* tetragonal rubidium nickel bromide Rb2NiBr5 (I4mm, tetragonal), at the lattice parameters of Cs2NiBr5: HSE largest spin moment on one atom 1.141 μB
* trigonal lithium ruthenium fluoride LiRuF6 (P312, trigonal): BLYP largest spin moment on one atom 1.527 μB
* hexagonal gadolinium copper oxide GdCuO2 (P6_3/mmc, hexagonal): GGA-PBEsol largest spin moment on one atom 6.843 μB
* M'-type gadolinium tantalate, under biaxial strain of -1% in the (001) plane: TASK largest spin moment on one atom 6.749 μB
* rhombohedral potassium gadolinium telluride KGdTe2 (R-3m, rhombohedral), under uniaxial strain of +1.6% in the [0001] direction, other dimensions fixed: r²SCAN largest spin moment on one atom 7.059 μB, energy relative to the unstrained cell 1.286 meV/atom, uniaxial stress, positive in tension 0.701 GPa
* MnZnTe2 (P-4m2): r²SCAN largest spin moment on one atom 4.075 μB
* monoclinic lithium yttrium ruthenium oxide LiY2RuO6 (P2_1/c, monoclinic): HSE (remark: not the ground state; doubtful: differences from other cells or methods may come from unequal k-meshes, smearings or other settings) largest spin moment on one atom 1.830 μB
* orthorhombic manganese palladium oxide MnPd3O6 (Cmmm, orthorhombic): HISS largest spin moment on one atom 4.495 μB
* rhombohedral CoTiO3 (cobalt metatitanate) (R-3, rhombohedral): r2SCAN+rVV10 largest spin moment on one atom 2.599 μB; vs experiment: ordered moment 3.08 μB (ilmenite, for Co, 1.5 K, neutron powder diffraction)
* CuBrCl (P21/m), on the lattice of AgBrCl: r2SCAN+D3(BJ) largest spin moment on one atom 0.515 μB
* cubic barium iridium zinc oxide Ba2IrZnO6 (Fm-3m, cubic), under biaxial strain of -2% in the (001) plane: r²SCAN (remark: not the ground state) largest spin moment on one atom 1.302 μB, energy relative to the unstrained cell 6.673 meV/atom, mean in-plane stress, positive in tension -4.258 GPa
* tetragonal Pr2Sn2O5S2 (I4/mmm, tetragonal), at the lattice parameters of Pr2Ti2O5S2: HSE largest spin moment on one atom 1.919 μB
* monoclinic barium vanadium oxide Ba2V3O9 (P2_1, monoclinic): HSE largest spin moment on one atom 0.781 μB
* InFeB2O6 (R-3): LDA+U (remark: not the ground state) largest spin moment on one atom 4.304 μB
* CdI2-type manganese dioxide: r2SCAN+rVV10 largest spin moment on one atom 2.713 μB; vs experiment: MnO2 (P42/mnm): ordered moment 2.34 μB (for Mn)
* monoclinic indium chromium nitride In2CrN3 (C2/m, monoclinic): PBE0 largest spin moment on one atom 2.812 μB
* monoclinic CoC2N2S2 (C2/m, monoclinic): PBEsol+SOC largest spin moment on one atom 0.873 μB, largest orbital moment on one atom, in size 0.033 μB; vs experiment: ordered moment 3.018 μB (for Co, 1.5 K, powder neutron diffraction)
* rhombohedral rubidium iron fluoride RbFeF6 (R-3m, rhombohedral), at the lattice parameters of RbRuF6: RS-DDH largest spin moment on one atom 2.815 μB
* monoclinic praseodymium aluminum selenide PrAlSe2 (Pm, monoclinic), at the lattice parameters of PrGaSe2: r²SCAN largest spin moment on one atom 1.967 μB
* defect chalcopyrite manganese thiogallate: r2SCAN+rVV10 largest spin moment on one atom 4.333 μB
* monoclinic copper nickel tin oxide Cu2NiSnO4 (P2/m, monoclinic): GGA-PBEsol largest spin moment on one atom 1.524 μB
* Pb2Fe2OS2F2 (I4/mmm), at 6 GPa: HISS largest spin moment on one atom 3.479 μB
* monoclinic Cd2MnI5Cl (Cm, monoclinic), under uniaxial strain of +3% in the [100] direction, other dimensions fixed: MVS largest spin moment on one atom 4.515 μB
* trigonal CrTi2SiC4 (P3m1, trigonal): r2SCAN+SOC largest spin moment on one atom 2.130 μB, largest orbital moment on one atom, in size 0.022 μB
* rhombohedral BFO (R3c, rhombohedral), under biaxial strain of +2% in the (10-10) plane: r2SCAN+rVV10 largest spin moment on one atom 3.877 μB, energy relative to the unstrained cell 4.235 meV/atom, mean in-plane stress, positive in tension 2.688 GPa; vs experiment: unstrained BiFeO3 (rhombohedrally distorted perovskite, R3c): ordered moment 4.11 μB (single crystal, for Fe)
* cubic Ti3Cu intermetallic (Fm-3m, cubic), at the lattice parameters of Ti3Ir: r²SCAN (remark: doubtful) largest spin moment on one atom 1.570 μB
* CePtIn3 (I4mm): GGA-PBEsol largest spin moment on one atom 0.659 μB
* orthorhombic MnTe (manganese(II) telluride) (Cmc2_1, orthorhombic): r²SCAN largest spin moment on one atom 4.351 μB; vs experiment: MnTe (NiAs type, P63/mmc): ordered moment 5 μB (for Mn)
* tetragonal Rb2RuClBr5 (I4mm, tetragonal), at the lattice parameters of Cs2RuClBr5: r²SCAN largest spin moment on one atom 1.491 μB
* tetragonal potassium manganese hydride K2MnH5 (P4/mmm, tetragonal): HISS (remark: not the ground state) largest spin moment on one atom 1.815 μB
* VF2Cl2 (P2/c), at 4.5 GPa: HISS largest spin moment on one atom 0.885 μB
* orthorhombic copper germanate, -1.5% uniaxial strain parallel to [010]: TPSSh (remark: not the ground state) largest spin moment on one atom 0.701 μB